Computed values

ordered Hf₀.₅Ti₀.₅O₂ (No. 13); r2SCAN; volume: 11 A^3/atom
Heusler MnRh2Sn (Fm-3m); PET-OMat-S (machine-learned potential); volume: 16 A^3/atom; vs experiment: volume = 15.20 Å³/atom (diffraction)
ordered CdS₀.₂Te₀.₈ (No. 44); PBEsol; volume: 32 A^3/atom
YTaO₄ (No. 119); MACE-MPA-0+D3(BJ) (machine-learned potential); volume: 15 A^3/atom; vs experiment: YTaO4 (P2/c): volume = 12.21 Å³/atom (diffraction)
CsBa2AsBr2 (Amm2); PBE; volume: 42 A^3/atom
ordered Ge₀.₅Si₀.₅O₂ (No. 5); rigid-ion Morse (force field) (remark: doubtful); volume: 19 A^3/atom
W₆C₅ (No. 12); PET-MAD-S 1.6 (machine-learned potential); volume: 11 A^3/atom
RuRhO₄ (No. 14); PBE; volume: 11 A^3/atom